First-principles data

compound & space group & system & measured & theory & result \\
\hline
BaAg₂C₃S₂ & P3̄m1 & - & - & r2SCAN+rVV10 & magnetization M 0.00 μ_B/atom \\
Li2ZnBO2(BO3) & Cmc21 & gap: HSE06, wavelength: 589, thickness: 500 & - & r2SCAN with independent particles and HSE06's gap & ε_∞ (IPA) 2.72 \\
NiSbO3F & Cc & - & - & r2SCAN+U & largest local moment 1.69 Bohr magnetons; μ_0M_s 0.00 T; min(E_non-FM) − E_FM -13 meV per magnetic atom \\
SrH₂ & Fm3̄m & - & - & HSE06 & calculated E_gap 1.79 eV \\
SrWO₄ & I4̄2m & - & - & HSE06 & magnetization M 0.00 μ_B/atom \\
NaCrH4 & P21 & - & - & HSE06 & calculated E_gap 3.80 eV \\
CsLiCd₃S₄ & R3m & - & - & HSE06 & E_f -0.96 eV per atom \\
RbLuS2 & P-3m1 & - & - & r2SCAN+rVV10 & magnetization M 0.00 μ_B/atom \\
NaLaRuH₆ & F4̄3m & - & - & PBE & magnetization M 0.00 μ_B/atom \\
Ce3In & Pm-3m & - & - & PBE & mean atomic volume 28.4 Å³/atom \\
Rh₃CdPbS₂ & R3̄m & - & - & r2SCAN & mass per unit volume 8.93 g/cm^3; energy relative to competing phases -1 meV/atom; atomization energy per atom 4.20 eV per atom; DOS at the Fermi level 0.46 per eV per atom \\
Cd2FeO4 & C2/c & - & - & r2SCAN+U & mean atomic volume 13.0 Å³/atom \\
LiEuF₃ & R3̄c & - & - & r2SCAN & calculated minimum direct band gap 1.56 eV \\
ThFeCo₂Ni₂ & Cmmm & double counting: fixed, kelvin: 600 & - & PBEsol+DMFT at 600 K with a fixed double counting & share of the density of states projected onto magnetic ions at the poorer gap edge in dynamical mean-field theory (0 if there is no gap or a wide band sets it) 0.0 % \\
Ba₂ZnWO₆ & Fm3̄m & - & - & DD-r2SCANH with spin-orbit coupling & minimum direct energy gap less the fundamental gap with the dielectric-dependent hybrid DD-r²SCANH 0.09 eV \\
LaIr3B2 & P6/mmm & no spin & - & r2SCAN & rigidity modulus 115 GPa; elastic modulus 299 GPa \\
AcTh₂H₆ & I4/mmm & - & - & r2SCAN+rVV10 & mean atomic volume 14.6 Å³/atom \\
Sr₂CrRuO₆ & Cmc2₁ & - & - & r2SCAN & calculated minimum direct band gap 0.79 eV \\
S₈O & Cmc2₁ & - & S8O (Pca21): density = 2.13 g/cm³ & r2SCAN+D4 & mass per unit volume 1.93 g/cm^3; energy relative to competing phases 68 meV/atom \\
U₂Co₃Si & P6₃/mmc & - & - & r2SCAN & rigidity modulus 85 GPa; elastic modulus 220 GPa \\
Pd₂CuGa₆ & P3̄m1 & - & - & r2SCAN & magnetization M 0.00 μ_B/atom \\
MgC2O4·2H2O & Fddd & - & volume = 10.14 Å³/atom (290 K, diffraction) & r2SCAN+D3 & mean atomic volume 9.8 Å³/atom \\
BaAu2As4 & Fddd & - & - & r2SCAN & calculated minimum direct band gap 0.93 eV \\
CaMg5N4 & R3m & - & - & r2SCAN & E_f -0.88 eV per atom \\